DFT results

We ran rev-vdW-DF2 on AsCl3 (arsenous chloride) (space group R-3) (at 3 GPa) and found that its lowest optical phonon at the zone centre (negative if imaginary) is 78.23 cm⁻¹.
We ran sX-LDA on ordered ZrS0.5Se1.25Te0.25 (space group P3m1) and found that its density of states within about 0.4 eV of the Fermi level is 0.172 states/eV per atom.
In the lab, unstrained WAlO4 (C2/m) shows a volume of 9.78 Å³/atom (diffraction). When WAlO4 (space group C2/m) (+2.4% biaxial strain in the (001) plane) is calculated with hybrid DFT (HSE06), the volume is 10.1 Å³ per atom.
When Co1 Cu6 Ni1 (space group P-6m2) is calculated with PBEsol+SOC, the density of states within about 0.2 eV of the Fermi level is 0.577 states/eV per atom, the largest spin moment on one atom is 1.582 μB and the largest orbital moment on one atom, in size is 0.067 μB.
We ran DFT-PBEsol on Rb2O (dirubidium oxide) (space group Pnma) and found that its shear modulus (Hill average) is 9.41 GPa, its Young's modulus (Hill average) is 24.57 GPa, its Poisson's ratio (Hill average) is 0.306, its longitudinal speed of sound in a polycrystal is 2.765 km/s and its transverse speed of sound in a polycrystal is 1.461 km/s.
We ran TASK on Br5 Cs2 O1 Ta1 (space group I4mm) and found that its hole mass (harmonic mean over directions) is 1.806 m_e.
When Np1 Pd2 Si2 (space group I4/mmm) is calculated with r²SCAN+SOC (remark: not the ground state), the density of states within about 0.2 eV of the Fermi level is 0.875 states/eV per atom, the largest spin moment on one atom is 3.537 μB and the largest orbital moment on one atom, in size is 1.588 μB.
When YScO3 (yttrium orthoscandate) (space group Pnma) (+1.5% uniaxial strain along [100], other dimensions held) is calculated with DFT-PBEsol, the median energy of the optical transitions is 8.028 eV, the energy relative to the unstrained cell is 2.612 meV/atom and the uniaxial stress, positive in tension is 5.026 GPa.
When Ge1 Pd2 V1 (space group I4/mmm) is calculated with OFR2 (remark: not the ground state), the density of states within about 0.2 eV of the Fermi level is 0.454 states/eV per atom, the mean Fermi velocity is 3.322 10⁵ m/s, the spin polarisation near the Fermi level is 25.94 % and the largest spin moment on one atom is 1.246 μB.
Measurements on InN (P63mc) find a band gap of 0.7 eV (300 K, direct). We ran r²SCAN50 on InN (space group R3m) and found that its theoretical smallest direct gap is 2.933 eV.
When Nb1 S1 Se3 Te2 Zr2 (space group Cm) is calculated with OFR2, the theoretical band gap is 0.00 eV.
When As5 Ga6 P1 (space group R3) is calculated with PET-MAD-S 1.6 (machine-learned potential), the volume is 22.4 Å³ per atom.
When ordered In0.3Ga0.1Al0.6As0.6Sb0.4 (space group C2) (-1% uniaxial strain along [100]) is calculated with PET-OMAD-S (machine-learned potential), the volume is 26.8 Å³ per atom.
When Ba1 Mo1 S4 (space group I4_1/a) is calculated with LAK (remark: doubtful: it includes the strain energy of another functional's geometry), the formation energy is -1.28 eV per atom.
We ran DFT (LDA) on Fe1 Mn2 N1 Pd1 (space group P4/mmm) and found that its density of states within about 0.2 eV of the Fermi level is 1.278 states/eV per atom, its spin polarisation near the Fermi level is 4.41 % and its largest spin moment on one atom is 1.797 μB.
We ran DFT-PBEsol on Ba1 Bi1 O6 Pb1 Sn1 (space group F-43m) and found that its formation energy is -1.58 eV per atom.
When C8H6N2O2Te4 (space group P-1) (at 1.5 GPa) is calculated with rVV10, the density of states within about 0.4 eV of the Fermi level is 0.085 states/eV per atom.
When AlMoN2 (space group Pmma) is calculated with DFT-PBEsol, the density of states within about 0.2 eV of the Fermi level is 0.326 states/eV per atom.
We ran hybrid DFT (HSE06) on AgAlSeSO8 (space group C2/m) (C2/m order with 0% unlike pairs) and found that its energy relative to the Cm order is 2.067 meV/atom.
When Bi1 Co1 Sb1 Y6 (space group P-6) (+2% biaxial strain in the (10-10) plane) is calculated with DFT (r2SCAN), the lattice constant c is 4.200 Å, the density is 6.088 g/cm³, the mean distance to the nearest neighbour is 3.042 Å, the shortest distance from Sb to its first shell of neighbours is 3.224 Å, the longest distance from Sb to its first shell of neighbours is 3.328 Å and the strain normal to the (10-10) plane is -1.788 %.
When C1 Co2 Sc1 (space group P6_222) (at 10 GPa) is calculated with DFT-PBEsol, the density of states within about 0.4 eV of the Fermi level is 0.815 states/eV per atom.
When Pb3 Se1 Sn2 Te4 (space group Cm) is calculated with PET-OMat-S (machine-learned potential) (remark: without LO-TO splitting), the highest zone-center phonon frequency is 140 cm⁻¹.
We ran DFT (r2SCAN) on MoS2 (space group Pa-3) (at 2 GPa) (remark: doubtful) and found that its spin polarisation near the Fermi level is -8.69 %.
When Ni7 Pd1 Pt1 Ru3 (space group Pmmm) is calculated with PBEsol+SOC, the density of states within about 0.4 eV of the Fermi level is 1.750 states/eV per atom.
When fcc palladium is calculated with DFT-PBEsol, the density of states within about 0.2 eV of the Fermi level is 2.225 states/eV per atom and the mean Fermi velocity is 2.977 10⁵ m/s.
We ran vdW-DF2 on Cu7 Sn3 (space group C2/m) (-1.5% uniaxial strain along [001]) and found that its density of states within about 0.2 eV of the Fermi level is 0.311 states/eV per atom.
We ran BLYP on Mo1 O12 Y6 (space group R-3) (remark: doubtful: it includes the strain energy of another functional's geometry) and found that its formation energy is -3.48 eV per atom.
We ran DFT-PBEsol on Pd1 Pt1 Si2 (space group P2_1/m) (+2.4% biaxial strain in the (010) plane) and found that its volume is 15.0 Å³ per atom.
When ordered Y2Si0.5Ge0.5Se (space group Cmmm) (on the lattice of Y4SiGeTe2) is calculated with DFT-PBEsol, the density of states within about 0.2 eV of the Fermi level is 0.214 states/eV per atom.
We ran hybrid DFT (HSE06) on Zr4AsSe5 (space group C2/m) (-1.2% biaxial strain in the (001) plane) and found that its density of states within about 0.2 eV of the Fermi level is 0.314 states/eV per atom, its energy relative to the unstrained cell is 3.400 meV/atom and its mean in-plane stress, positive in tension is -1.954 GPa.
We ran Stillinger-Weber (force field) on Cd4ZnS5 (space group I-4m2) (-2.4% biaxial strain in the (001) plane) and found that its volume is 23.0 Å³ per atom.
We ran hybrid DFT (HSE06) on Cr4 In1 Te8 (space group F-43m) (spins parallel) and found that its largest spin moment on one atom is 3.264 μB.